Ba₄Ge₃S₉Cl₂ (P6₃); revPBE+D3; volume per atom: 27 Å³ per atom; vs observed: volume = 27.96 Å³/atom (293 K, diffraction)
rock-salt LiCl (Fm-3m); B3LYP; calculated smallest valence-to-conduction band separation at the same k-point: 7.98 eV; vs observed: band gap = 9.4 eV
BaV₂O₅(SeO₃) (Pnma), structure from r2SCAN relaxation; CAM-B3LYP; calculated smallest valence-to-conduction band separation at the same k-point: 6.42 eV; vs observed: band gap = 2.13 eV (powder, UV-vis diffuse reflectance)
KCu₃S₂ (C2/m); HSE06; lattice parameter a: 14.781 Å; lattice parameter b: 3.937 Å; lattice parameter c: 8.270 Å; β: 113.64 degrees; vs observed: a = 14.773, b = 3.946, c = 8.182 Å (single crystal, X-ray diffraction, on the paper's own axes)
Rh₂VSn (I4/mmm); rev-vdW-DF2; V spin moment: 1.07 μ_B
antifluorite Li₂Se; r2SCAN+D4; lattice parameter a: 5.964 Å; vs observed: a = 6.005 Å (antifluorite)
W₅B₂₁ (P6₃/m); HSEsol (remark: perhaps far from converged in the k-mesh); isotropic modulus of rigidity: 271 GPa; effective isotropic Young modulus Y: 630 GPa; ν (polycrystalline): 0.162
CuCd(SeO3)2 (P21/c), on the r2SCAN structure; PBE0; calculated energy band gap: 4.8 eV
HfNiSn half-Heusler; r2SCAN0; elastic stiffness constant C33: 283 GPa; elastic stiffness constant C44: 89.4 GPa; elastic stiffness constant C66: 89.4 GPa
shandite-type Co₃Sn₂S₂; rVV10; volume per atom: 16 Å³ per atom; vs observed: volume = 15.54 Å³/atom (diffraction)
fluorite CdF₂; LAK; volume per atom: 13 Å³ per atom; vs observed: volume = 13.03 Å³/atom (diffraction)
Tl6SeI4 (P4/mnc); HSE06; calculated energy band gap: 2.3 eV; vs observed: band gap = 1.86 eV